Simulation summary

| Compound | Symmetry | System | Functional | Remark | Result | lab value |
|---|---|---|---|---|---|---|
| Ga4AlP4Sb | Cm | - | SevenNet-l3i5 (machine-learned potential) | - | Hill shear modulus 36.02 GPa; E_VRH 91.74 GPa; frequency of the highest optical mode at Γ in the computed cell 404.1 cm-1; Poisson's ratio (Voigt–Reuss–Hill average) 0.273; Vickers hardness (empirical model) 5.439 GPa; polycrystalline longitudinal sound velocity 5.316 km/s | - |
| Pb2ZrTiO6 | Pmm2 | oxygen-site nitrogen (next to 2 Zr), 8.33% N | PBE | doubtful | c lattice constant 4.363 Å; relative change in mean atomic volume -0.053 % | - |
| MgZn5O6 | Cm | Fe substituting for Zn (site 3 of 5), 6.67% Fe | r2SCAN | - | a 11.82 Å; b 3.260 Å; c lattice constant 7.626 Å; mean dopant-site bond length (CN = 4) 1.981 Å; relative change in mean atomic volume 0.374 % | - |
| HfZrMoW3 | R3m | - | SevenNet-0 (machine-learned potential) | - | vt (polycrystal) 1.805 km/s; θD from the mean sound velocity 229.7 K | - |
| HfZr3NbN5 | Cm | neutral zirconium monovacancy (site 3 of 3), 30-atom cell | LAK | - | density of states within about 0.4 eV of the Fermi energy 0.280 states/eV per atom | - |
| Sr2SeS | P4/mmm | - | MS2 | - | theoretical Eg 2.7 eV | - |
| GeSiO4 | P-421m | (001) face, 11.2 Å film | r2SCAN | doubtful: it includes the strain energy of another functional's geometry | surface energy γ 2.8 J/m2 | - |
| FePtNi4 | P3m1 | nickel-site lithium (next to 9 Ni and 3 Pt), 25% Li | rSCAN | - | density of states within about 0.4 eV of the Fermi energy 0.740 states/eV per atom; electron spin polarization in an energy window around EF -59.69 %; total spin magnetic moment of the cell 4.807 Bohr magnetons; highest spin moment of any atom 2.887 Bohr magnetons | - |
| BaAlBTiO6 | R3 | - | MACE-MPA-0 (machine-learned potential) | - | frequency of the highest optical mode at Γ in the computed cell 1068 cm-1 | - |
| GeSb2SeTe3 | R3m | - | SCAN | doubtful: it includes the strain energy of another functional's geometry | formation energy -0.1 eV atom⁻¹ | - |
| Ti2VC2N | I4mm | - | PET-MAD-S 1.6 (machine-learned potential) | - | bulk modulus B 250 GPa | - |
| In4BrCl3 | - | 2D form | HSE06@PBE | - | ionization energy 5.5 eV | - |
| CoNi2Si6 | P-3m1 | (10-10) face, 13.2 Å film | PBE | - | average distance from each atom to its closest neighbor 2.302 Å; film thickness (nucleus to nucleus) 12.03 Å; min. internuclear distance 2.237 Å | - |
| rutile SnO2 | P42/mnm | (110) face, 10.1 Å film | HSE06@PBE | - | ionization energy 8.5 eV | SnO2 (P42/mnm): ionisation energy 7.9 eV (valence band maximum relative to vacuum) |
| SnGeSi2O8 | C2 | - | r2SCAN | - | a 7.113 Å; b 7.089 Å; c lattice constant 7.184 Å | - |
| Fe2PtPd | Pmmm | (110) face, 4.3 Å film | PBE | - | net magnetic moment μ 1.7 μ_B/atom | - |
| Pt2GeSi | P21/m | - | PBE | - | atomic volume 16 A^3/atom | - |
| MgBi2O6 | Pmn21 | - | PBEsol | - | theoretical Eg 0.3 eV | MgBi2O6 (P42/mnm): optical gap 1.61 eV (diffuse reflectance) |
| orthorhombic MoB | - | (001) face, 6.1 Å film | LDA | - | surface energy γ 4.1 J/m2 | - |
| Sr2HfTiO6 | I4/m | oxygen-site phosphorus (4-fold site), 1 in 24 | PBE | - | substitution energy E_sub 7.2 eV | - |
| Al3InSb2Bi2 | Fmm2 | - | PBE+D3(BJ) | - | atomic volume 27 A^3/atom | - |
| ZnO | - | (10-10) face, 11.4 Å film | HSE06@PBE | - | theoretical minimum vertical band gap 2.489 eV | bulk ZnO (P63mc): band gap 3.2 eV (300 K) |
| ZrTi4N5 | I4/m | (001) face, 4.3 Å film | r2SCAN | - | density of states within about 0.2 eV of the Fermi energy 0.459 states/eV per atom | - |
| α-quartz SiO2 | P3221 | (0001) surface, 7.3 Å film | PBE+D3 | doubtful: it includes the strain energy of another functional's geometry | surface energy γ 2.4 J/m2 | SiO2 (quartz, P3121): mean surface energy 0.78 J/m² (powder) |
| As4S3Se3 | Cm | sheet, 1 layer | PBE+D3(BJ) | doubtful | ionization energy 5.2 eV | - |
| PbCdSSe | R3m | (11-20) surface, 8.5 Å film | r2SCAN | - | ionization energy 5.5 eV | - |
| WMoSe4 | P-6m2 | neutral molybdenum monovacancy, under -1.6% of biaxial strain in the (0001) plane, 24-atom cell | LAK | - | theoretical largest spacing between adjacent energy levels near the Fermi level 0.400 eV; theoretical highest occupied to lowest unoccupied eigenvalue gap 0.000 eV | Mo0.5W0.5Se2 (monolayer, P63/mmc): optical gap 1.57 eV (monolayer, 300 K, photoluminescence) |
| NaLaNi4Si2 | P-6m2 | neutral sodium self-interstitial, 32-atom cell, from the pure elements | r2SCAN | - | ΔEf 0.2 eV | - |
| Hg4TeSe3 | P-43m | - | PBE | - | atomic volume 32 A^3/atom | - |
| alpha-MoSi2 | - | (001) face, 15.6 Å film | rVV10 | - | density of states within about 0.2 eV of the Fermi energy 0.253 states/eV per atom | - |
| Hf3ZrO8 | Amm2 | neutral hafnium self-interstitial, 24-atom cell | HSE06@PBE | - | theoretical largest spacing between adjacent energy levels near the Fermi level 3.133 eV; theoretical highest occupied to lowest unoccupied eigenvalue gap 1.643 eV | - |
| CdO | Fm-3m | (001) surface, 7.1 Å film | MACE-MPA-0 (machine-learned potential) | - | surface energy γ 0.5 J/m2 | CdO (Fm-3m): mean surface energy 0.5 J/m² (rough surface enthalpy from heat of dissolution of powder, heat of solution calorimetry) |